First-principles data

Compound & Space group & System & measured & Functional & Remark & Calculated band-gap energy [eV] \\
\hline
Si2GeSn & Pmm2 & +2% biaxial strain in the (001) plane & - & PBE0 & doubtful: the step to a band edge, which was taken from another method's bands, may not hold here & 1.3 \\
AlBN2 & P-6m2 & - & - & DFT-HSE06 & - & 3.5 \\
HfSn$_{3}$O$_{8}$ & Cmmm & at 4.5 GPa & - & rev-vdW-DF2 & - & 1.2 \\
Cu$_{2}$InGaSe$_{4}$ & I$\bar{4}$ & - & - & rSCAN & - & 0.3 \\
InGaAlAs$_{3}$ & P3m1 & - & - & HSE06@PBE & - & 0.9 \\
CrTiVN$_{3}$ & P3m1 & - & - & DFT-PBE & doubtful & 0.0 \\
W2SSe3 & P-6m2 & -2% uniaxial strain along [11-20] & - & GFN1-xTB (tight binding) & - & 0.6 \\
Pb4SSeTe2 & R3m, #160 & biaxial ε_∥ = +3%, (0001) plane & - & DFT-PBEsol & doubtful: the gap is so narrow that the bands may be crossed or inverted & 0.1 \\
NbNO & I4$_{1}$md & at 4 GPa & NbNO (P21/c): band gap = 2.1 eV (film) & RPBE & - & 1.1 \\
NiCdO$_{4}$ & Amm2 & - & - & DFT-PBEsol & - & 0.0 \\
Au$_{3}$Cu$_{3}$Sn$_{2}$ & P$\bar{6}$m2 & +2% biaxial strain in the (0001) plane, other dimensions held & - & r2SCAN+SOC & - & 0.0 \\
CuAu-ordered InGaP$_{2}$ & P$\bar{4}$m2 & - & Ga0.5In0.5P (alloy, F-43m): band gap = 1.85 eV (direct) & GW (G₀W₀@PBEsol) & - & 1.4 \\
wurtzite MgO & P63mc & -1.6% uniaxial strain along [1-100] & unstrained MgO (Fm-3m): band gap = 7.8 eV & PBE+D3(BJ) & - & 3.2 \\
Hf2Zr4CB5 & P3m1 & -3% uniaxial strain along [0001] & - & rSCAN & - & 0.0 \\
GeSi$_{2}$O$_{6}$ & C2 & on the lattice of SnSi2O6 & - & HSE06@PBE & - & 6.1 \\
ReO$_{3}$ & P6$_{3}$22 & -1.5% biaxial strain in the (0001) plane & unstrained ReO3 (Pm-3m): band gap = 0 eV (a metal, no gap) & DFT-PBEsol & - & 0.0 \\